Calculated properties

Formula & Space group & expt. & Functional & Result \\
\hline
SrNi₃Zn₆ & R3m, No. 160 & - & r2SCAN meta-GGA & atomic volume 15 A^3/atom \\
CeYGa₃ & Cmcm, No. 63 & - & r2SCAN meta-GGA & net spin moment 0.0 μB per atom \\
SrZn₂AlGe & Imm2, No. 44 & - & r2SCAN meta-GGA & mean net atomic charge of Sr from Bader analysis 1.35 e; mean net atomic charge of Zn from Bader analysis -0.43 e; mean net atomic charge of Al from Bader analysis 1.07 e; mean net atomic charge of Ge from Bader analysis -1.56 e \\
Eu₅Pb₃ & I4/mcm, No. 140 & volume 33.75 Å³/atom (diffraction) & r2SCAN meta-GGA & atomic volume 34 A^3/atom \\
CsVO₂(SeO₃) & P2₁, No. 4 & - & r2SCAN meta-GGA & minimum V–O interatomic distance 1.62 Å; minimum Se–O interatomic distance 1.69 Å; minimum Cs–O interatomic distance 3.05 Å \\
Ti₂CrPd & P4/mmm, No. 123 & - & r2SCAN meta-GGA & EFG V_zz (Ti) 0.78 ×10²¹ V/m²; quadrupole asymmetry parameter for titanium 0.00; Ti quadrupolar coupling constant C_Q (absolute value) 4.64 MHz; position of the highest-frequency peak in the titanium NQR spectrum 0.994 MHz; EFG V_zz (Cr) 3.84 ×10²¹ V/m²; quadrupole asymmetry parameter for chromium 0.00 \\
Ag₂PdO₂ & C2/m, No. 12 & - & r2SCAN shifted to the HSE06 gap & refractive index along the b axis at 589 nm 3.84; n at 589 nm along the indicatrix axis 12° from the crystallographic c axis 3.89; refractive index at 589 nm for light polarized at 16° to a 4.54 \\
La₆Rh₃Te & P2₁/m, No. 11 & - & r2SCAN meta-GGA & avg. Bader vol. (La) 26.9 Å³; avg. Bader vol. (Rh) 33.6 Å³; avg. Bader vol. (Te) 44.5 Å³ \\